DFT results

With PET-MAD-S 1.6 (machine-learned potential), we obtain for InGa3N2As2 [No. 156] (remark: without LO-TO splitting) a top zone-centre optical mode of 628 cm⁻¹.
With r²SCAN+SOC, we obtain for W2PtAg [No. 38] a DOS near EF (about ±0.2 eV) of 0.801 states/eV per atom.
With DFT (PBEsol), we obtain for ordered Hf0.5Zr0.5V5 [No. 12] (under biaxial strain of +1.6% in the (001) plane) (remark: without LO-TO splitting) a top zone-centre optical mode of 271 cm⁻¹.
Calculations on Mg2NiO3 [Immm] with OFR2 yield a maximum site-projected spin moment of 1.510 Bohr magnetons.
Calculations on FeSi2 [P4/mmm] with DFT-LDA (remark: without LO-TO splitting) yield a top zone-centre optical mode of 561 cm⁻¹.
With MACE-MPA-0 (machine-learned potential), we obtain for RbBaSrO6Br [R3m] a B0 of 46 GPa.
With DFT (PBEsol), we obtain for Cs2AgAuCd2Se4 [C2/m] a B0 of 20 GPa.
With DFT-LDA, we obtain for SrCdO2 [Pnma] a me* of 0.24 m_e.
With PET-MAD-S 1.6 (machine-learned potential), we obtain for Ta2NbSi2C5 [P3m1] a B0 of 210 GPa.
Calculations on Co2AuSn2 [No. 156] (at 3 GPa) with revTPSS yield a magnetic moment of 0.2 Bohr magnetons per atom.
With r²SCAN+D3(BJ), we obtain for CuGe2P3 [No. 8] a volume per atom of 19 Å^3/atom.
With DFT (PBEsol), we obtain for ZrHf2C2 [No. 71] a formation energy per atom of -0.8 eV/atom.
With SCAN, we obtain for ordered Ta0.5Nb0.5Au4 [No. 65] (remark: doubtful: it includes the strain energy of another functional's geometry) a formation energy per atom of -0.1 eV/atom.
Calculations on Hf2CSb [No. 194] with DFT (PBEsol) yield a volume per atom of 17 Å^3/atom.
As measured, TiAl2 (Cmmm) has a = 3.959, b = 12.094, c = 4.032 Å (diffraction, on the paper's own axes). As measured, TiAl2 (I41/amd) has a density of 3.512 g/cm³ (X-ray density). With DFT (r2SCAN), we obtain for TiAl2 [No. 65] a unit-cell parameter a of 3.914 Å, a unit cell dimension b of 12.08 Å, a unit cell dimension c of 3.990 Å, a crystal density of 3.587 g/cm3, an average distance from each atom to its closest neighbor of 2.720 Å and a minimum first-shell distance around Ti of 2.720 Å.
With TASK, we obtain for ordered Rb2S0.5Te0.5 [No. 166] a theoretical minimum direct band gap of 4.436 eV.
With MACE-MPA-0 (machine-learned potential), we obtain for Zr3CuZn2 [No. 123] a formation energy per atom of -0.2 eV/atom.
With PET-OMAD-S (machine-learned potential), we obtain for GaSiP [No. 160] a C44 of 40.81 GPa, a ν_VRH of 0.255, a Vickers hardness HV from an empirical formula of 7.045 GPa, a polycrystalline longitudinal elastic wave velocity vl of 6.321 km/s, a transverse acoustic velocity vT in polycrystalline form of 3.624 km/s and an elastic Debye temperature θD of 441.1 K.
With MVS, we obtain for DyIrSi3 [No. 107] (uniaxially strained by +2% along [100]) a theoretical energy gap of 0.0 eV.
Calculations on MnZn3Se4 [No. 215] with hybrid DFT (HSE06) yield a theoretical energy gap of 2.1 eV.
Calculations on Ti2Sn3S4Se6 [No. 156] (with the lattice vectors of Hf2Sn3S4Se6) with BEEF-vdW (remark: doubtful: the gap is so narrow that the bands may be crossed or inverted) yield a theoretical energy gap of 0.0 eV.
Experiment gives Mn3Pt (Pm-3m) an ordered moment of 3 μB (for Mn, give or take 0.3, at 77 K, by neutron diffraction, on a powder). Calculations on Mn3Pt [No. 221] with DFT (PBEsol) yield a DOS near EF (about ±0.4 eV) of 1.315 states/eV per atom, a spin polarisation near the Fermi level of 10.93 % and a maximum site-projected spin moment of 0.622 Bohr magnetons.
With PET-OMat-S (machine-learned potential), we obtain for HfScAu8Zn2 [No. 2] an arithmetic mean of the Voigt and Reuss shear moduli of 31.65 GPa, a Young's modulus (Voigt–Reuss–Hill average) of 87.25 GPa, a highest zone-center phonon frequency of the computed cell of 219.9 cm⁻¹, an E_mix (ref. HfAu4Zn and ScAu4Zn, both C2/m) of -0.801 meV per atom, a ν_VRH of 0.379 and a polycrystalline longitudinal elastic wave velocity vl of 3.293 km/s.
With DFT (r2SCAN), we obtain for Mn2CoIn [No. 99] a minimum optical phonon frequency ω_min at the Γ point (imaginary modes negative) of 129.0 cm⁻¹.